Simulation summary

Calculations on ordered Hf0.25Zr0.75S1.5Se0.5 (space group R-3m, #166) (with the lattice vectors of TiZr3S6Se2) with GGA-PBEsol yield a second-order elastic constant C44 of 30.81 GPa, a Hill-averaged Poisson ratio of 0.256, a speed of sound (longitudinal, polycrystalline) of 4.186 km/s, a speed of sound (shear waves, polycrystal) of 2.397 km/s and a Debye temperature derived from elastic moduli of 281.8 K. Calculations on Co6SnO8 (space group I4/mmm) with PBE+U yield a maximum atom-resolved spin moment of 2.640 Bohr magnetons. Calculations on CuAuSn6 (space group R-3, #148) with HSE yield a V/N of 24.4 Å³ per atom. Calculations on LiNbIrAl (space group P-42m, #111) (under biaxial strain of +1.6% in the (100) plane, other dimensions fixed) with GGA-PBEsol yield a calculated bandgap energy of 0.00 eV. With HSE, we obtain for Sr2PdO3 (space group Immm, #71) a calculated bandgap energy of 2.02 eV. Calculations on Nb2WGe2 (space group P4/mbm, #127) with LDA (VWN) yield a N(E) within ~0.2 eV of EF of 0.622 states/eV per atom. With r2SCAN+rVV10, we obtain for oxygen (O) (space group P42/mnm, #136) a V/N of 15.7 Å³ per atom. With GGA-PBEsol, we obtain for ordered In0.25Al0.75As0.25Sb0.75 (space group Amm2, #38) a V/N of 28.9 Å³ per atom. Calculations on Mo2RuTe4 (space group P-1, #2) with PET-OMat-S (machine-learned potential) yield a bulk modulus B0 of 40 GPa. With MACE-MPA-0 (machine-learned potential), we obtain for Ca4AgTiN2 (space group Amm2, #38) a formation enthalpy of -0.37 eV atom⁻¹. Calculations on ordered Cu2ZnSi0.5Ge0.5S4 (space group C2, #5) (uniaxial strain ∥ [010]: +3%) with GGA-PBEsol yield a hole effective mass (harmonic mean over directions) of 0.409 m_0, a strain-induced change in total energy of 3.105 meV per atom and a uniaxial stress (+ tensile, − compressive) of 1.960 GPa. With PET-OMAD-S (machine-learned potential), we obtain for indium bismuthide (InBi) (space group P4/mmm, #123) a V/N of 28.4 Å³ per atom. Measurements on InBi (P4/nmm) find a volume of 29.88 Å³/atom (diffraction).